We ran hybrid DFT (HSE06) on LaYBi₂ [R-3m, no. 166] (remark: doubtful: it includes the strain energy of another functional's geometry) and found that its formation energy is -1.23 eV per atom.
When BaAgSbSe₃ [P2₁/m, no. 11] is calculated with rev-vdW-DF2 (remark: doubtful: it includes the strain energy of another functional's geometry), the formation energy is -0.81 eV per atom.
We ran hybrid DFT (HSE06) on a nanosheet of Mn₂Ga₂Se₅ [P-3m1, no. 164] (1 monolayer) (remark: not the ground state; doubtful: it includes the strain energy of another functional's geometry) and found that its formation energy is -0.84 eV per atom.
When NaVF4 [P21/c] is calculated with DFT-PBEsol, the formation energy is -2.85 eV per atom.
When AgTlS2 [I-42d] is calculated with hybrid DFT (HSE06), the formation energy is -0.21 eV per atom.
We ran rev-vdW-DF2 on In₂Se₅ [C2/m, no. 12] and found that its formation energy is -0.32 eV per atom.
When Mn₃Ga₄ [R-3m, no. 166] is calculated with DFT-PBEsol, the formation energy is -0.08 eV per atom.
When Sr₄Mn₃ReSi₄ [I-42m, no. 121] is calculated with r²SCAN+rVV10, the formation energy is -0.39 eV per atom.
We ran DFT (LDA) on a sheet of YPSe4 [P-1] (1 layer) (remark: doubtful: it includes the strain energy of another functional's geometry) and found that its formation energy is -0.77 eV per atom.
We ran r²SCAN+rVV10 on Ti₂CSb [R-3m, no. 166] and found that its formation energy is -0.78 eV per atom.
When a sheet of AsP3 [Cm] (1 layer) is calculated with PET-MAD-S 1.6 (machine-learned potential) (remark: doubtful: it includes the strain energy of another functional's geometry), the formation energy is 0.08 eV per atom.
When Zn₂In₂O₅ [R3m, no. 160] is calculated with N12 (remark: doubtful: it includes the strain energy of another functional's geometry), the formation energy is -1.46 eV per atom.
When Zr8Pd5Pt3Sn2Ge2Si4 [Cm] is calculated with r²SCAN+rVV10, the formation energy is -0.94 eV per atom.
When In2O3 [C2/m] is calculated with DFT (r2SCAN), the formation energy is -1.78 eV per atom. When In2O3 (Ia-3) is measured, the formation enthalpy is -930.9 kJ/mol (298 K).
When TiNb₅Mo₆ [Immm, no. 71] is calculated with vdW-DF3-opt2 (remark: doubtful: it includes the strain energy of another functional's geometry), the formation energy is -0.12 eV per atom.
We ran r²SCAN+rVV10 on Hf₂S₃Se [P-3m1, no. 164] (remark: doubtful: it includes the strain energy of another functional's geometry) and found that its formation energy is -1.80 eV per atom.
We ran DFT (r2SCAN) on Cu2ZrSTe2 [C2/m] and found that its formation energy is -0.77 eV per atom.
When a nanosheet of In₄S₂Se₃Te [Pm, no. 6] (1 monolayer) is calculated with r²SCAN+D4, the formation energy is -0.61 eV per atom.
We ran DFT-PBEsol on Mg5Pd4Sn [P4/mmm] and found that its formation energy is -0.60 eV per atom.
We ran hybrid DFT (HSE06) on CoCuAl3 [R3m] (remark: doubtful: it includes the strain energy of another functional's geometry) and found that its formation energy is -0.03 eV per atom.
We ran PBEsol+D3 on beta-disodium disulfide [P6₃/mmc, no. 194] and found that its formation energy is -0.95 eV per atom. As measured, it has a formation enthalpy of -398 kJ/mol for Na2S2 (powder, 298.15 K, experimental value quoted from the National Bureau of Standards tables).
We ran DFT (LDA) on Ba3SrSn2O8 [Cm] (remark: doubtful: it includes the strain energy of another functional's geometry) and found that its formation energy is -2.87 eV per atom.
We ran DFT-PBEsol on SrIrBN [P4/nmm, no. 129] and found that its formation energy is -0.81 eV per atom.
When Ca₆ZnGa [I4/mmm, no. 139] is calculated with hybrid DFT (HSE06) (remark: doubtful: it includes the strain energy of another functional's geometry), the formation energy is -0.17 eV per atom.